According to LDA (VWN), trigonal SrYZn2Ga2 (P-3m1, #164) has a density of states within about 0.2 eV of the Fermi level of 0.416 states/eV per atom.
According to HSE06, tetragonal Zn2SiTe4 (I-42m, #121) (remark: doubtful) has a hole mass (harmonic mean over directions) of 1.019 m_e.
In experiments on ZnTe (P63mc), the band gap is 2.3 eV (nanostructure, micro-photoluminescence of single nanowires at room temperature). According to HSE06, wurtzite ZnTe (P63mc) has a calculated smallest direct gap of 2.287 eV.
At the LDA level, tetragonal TaMnCo2 (P4/mmm, #123) (moments aligned in the same direction) shows a volume of 11.6 Å³ per atom.
According to HSE06, monoclinic AuBiTe (C2/c, #15) has a calculated band gap of 0.48 eV.
According to r²SCAN, trigonal K2Ta2Se3S (P3m1, #156) has a calculated band gap of 0.87 eV.
At the r2SCAN+rVV10 level, orthorhombic Ge2N2O (Imm2, #44) (under biaxial strain of -1% in the (100) plane) shows a calculated band gap of 3.24 eV.
At the r²SCAN level, tetragonal VPt (P4/nmm, #129) shows a density of 14.10 g/cm³, a mean distance to the nearest neighbour of 2.559 Å, a lattice constant a of 3.174 Å, a lattice constant c of 5.752 Å and a mean distance from the Pt site to its 14 nearest neighbours of 2.861 Å.
At the MACE-MPA-0 (machine-learned potential) level, tetragonal V7Si (I4/mmm, #139) shows an energy of formation of -0.19 eV per atom.
According to CHGNet 0.3.0 (machine-learned potential), rhombohedral TiV3C3 (R3m, #160) (under biaxial strain of -1.5% in the (0001) plane) has an energy relative to the unstrained cell of 4.711 meV/atom and a mean in-plane stress, positive in tension of -4.809 GPa.
According to MACE-MPA-0 (machine-learned potential), trigonal La3Sb2Te (P-3m1, #164) has a lowest optical phonon at the zone centre (negative if imaginary) of 66.29 cm⁻¹.
According to HSE06, monoclinic InAl2As3 (Cc, #9) has an onset of strong absorption (10 per μm) of 3.051 eV, a reflectance at 589 nm of 28.40 %, a refractive index at 589 nm of 3.282, an extinction coefficient at 589 nm of 0.018, a refractive index at 193 nm of 1.834 and an extinction coefficient at 193 nm of 2.808.
At the PET-OMat-S (machine-learned potential) level, tetragonal CeIrAl4Ga2 (P4/mmm, #123) (P = 3 GPa) shows a volume of 18.2 Å³ per atom.
At the r²SCAN level, orthorhombic Mg2AsN3 (Cmc21, #36) (remark: doubtful: two programs disagree under PBEsol) shows an energy of formation of -0.71 eV per atom.
According to HSE06, rhombohedral Mg3In2O6 (R3m, #160) has a calculated smallest direct gap of 3.158 eV, a hole mass (harmonic mean over directions) of 2.306 m_e, a shear modulus (Hill average) of 53.39 GPa, a Young's modulus (Hill average) of 141.9 GPa, an elastic constant C11 of 226.8 GPa and an elastic constant C12 of 138.9 GPa.
At the SevenNet-0 (machine-learned potential) level, tetragonal NbIr2Co (P4/mmm, #123) shows an elastic constant C44 of 59.30 GPa, a Poisson's ratio (Hill average) of 0.388, a longitudinal speed of sound in a polycrystal of 4.809 km/s, a transverse speed of sound in a polycrystal of 2.057 km/s and an elastic Debye temperature of 285.5 K.
According to PBEsol, Mo4Au (Fmmm) has a density of states within about 0.2 eV of the Fermi level of 0.633 states/eV per atom.
At the evGW0@PBEsol level, cubic SnHg3S4 (P-43m, #215) (under biaxial strain of +1% in the (001) plane) shows a calculated smallest direct gap of 1.548 eV.
According to PBEsol, monoclinic Ru4Rh3Co (Pm, #6) (under biaxial strain of +0.8% in the (001) plane) has a lattice constant a of 4.667 Å, a lattice constant b of 2.694 Å, a lattice constant c of 8.412 Å, a density of 12.12 g/cm³, a mean distance to the nearest neighbour of 2.592 Å and a shortest distance from Co to its first shell of neighbours of 2.568 Å.
At the r2SCANh level, orthorhombic Sc4N2Te3 (Pnma, #62) shows a calculated smallest direct gap of 1.894 eV.
According to PBEsol, CdZnS2 (P4/mmm) has a density of 5.585 g/cm³, a mean distance to the nearest neighbour of 2.620 Å, a lattice constant a of 3.705 Å, a lattice constant c of 5.240 Å and a mean distance from the S site to its 6 nearest neighbours of 2.620 Å.
At the r²SCAN level, orthorhombic La2FeRhGe4 (Amm2, #38) (remark: doubtful: the average over energy may be far from the value at the Fermi level itself, and can even change the other way) shows a density of states within about 0.2 eV of the Fermi level of 0.408 states/eV per atom.
According to LDA, MgHgZnS3 (P3m1) has a hole mass (harmonic mean over directions) of 0.350 m_e.
At the HSE06 level, SrAg3 (R-3m) shows an energy of formation of -0.17 eV per atom.